## iron oxide (Fe2O3) (space group R-3c), +2% biaxial strain parallel to (0001)
PBEsol results
mean atomic volume: 8.6 Å3/atom
observed: unstrained Fe2O3 (C2/c): volume = 10.07 Å³/atom (293 K, diffraction)